Computed values

- Cr2Ge2STe3 (R3m): DFT-r2SCAN minimum optical phonon frequency ω_min at the Γ point (imaginary modes negative) -68.98 cm⁻¹
- tetragonal ZrIn2Ga (No. 139), under an applied pressure of 1 GPa: r2SCAN-L N(E) within ~0.2 eV of E_F 0.300 states/eV per atom, Fermi-surface average of v_F 7.334 10⁵ m/s
- monoclinic Sr2Sn4Sb3As (No. 8): PET-OMAD-S (machine-learned potential) formation enthalpy -0.5 eV atom⁻¹
- InMnGaF6 (P312): AM05 formation enthalpy -2.3 eV atom⁻¹
- cubic Ti2RhZn (No. 225), lattice parameters set to Sc2RhZn values: DFT-r2SCAN average distance from each atom to its closest neighbor 2.830 Å, ⟨d⟩ from the Ti site to its 8 NNs 2.830 Å
- tetragonal YIn2AlN4 (No. 82), lattice parameters set to ScIn2AlN4 values: DFT-r2SCAN average distance from each atom to its closest neighbor 1.980 Å, ⟨d⟩ from the Y site to its 4 NNs 2.201 Å
- tetragonal Ta3Ni (No. 123): EAM (force field) Hill shear modulus 50.85 GPa, aggregate Young's modulus Y (VRH) 137.6 GPa, stiffness matrix element C11 183.2 GPa, stiffness matrix element C12 144.9 GPa, stiffness matrix element C13 135.5 GPa, stiffness matrix element C33 208.0 GPa
- orthorhombic BaAu2PbTe4 (No. 23): DFT-r2SCAN (remark: without LO-TO splitting) highest optical phonon frequency at Γ 179 cm⁻¹
- InGaS2 (Pmn21), -1.6% uniaxial strain along [010]: DFT-r2SCAN minimum optical phonon frequency ω_min at the Γ point (imaginary modes negative) 50.52 cm⁻¹, lattice thermal conductivity at 300 K, averaged over x, y and z 6.922 W m⁻¹ K⁻¹, average lattice thermal conductivity of the isotopically pure crystal at 300 K 6.965 W m⁻¹ K⁻¹
- orthorhombic MgSnAs2 (No. 33): r2SCAN+D3(BJ) (remark: without LO-TO splitting) highest optical phonon frequency at Γ 296 cm⁻¹
- cubic CuAl7 (No. 225): r2SCAN+SOC N(E) within ~0.2 eV of E_F 0.285 states/eV per atom
- V5Fe (Cmmm): HISS calculated band gap E_g 0.0 eV
- tetragonal silver aluminum selenide (No. 84): PBEsol+D3(BJ) (remark: doubtful: it relaxed to a cell whose proportions differ from the given one's by over 8%) calculated direct band gap 2.793 eV; vs measured: AgAlSe2 (I-42d): band gap 2.55 eV
- cubic CrIr3 (No. 221), +2% uniaxial deformation along [111]: DFT-PBEsol (remark: without LO-TO splitting) highest optical phonon frequency at Γ 194 cm⁻¹
- orthorhombic ScSn2NbO6 (No. 38): GW (G₀W₀@PBE) calculated direct band gap 3.720 eV
- rhombohedral YKSTe (No. 160): DFT-r2SCAN crystallographic density D_x 3.870 g/cc, average distance from each atom to its closest neighbor 3.012 Å, length of lattice vector a 4.216 Å, c 24.05 Å, ⟨d⟩ from the K site to its 7 NNs 3.450 Å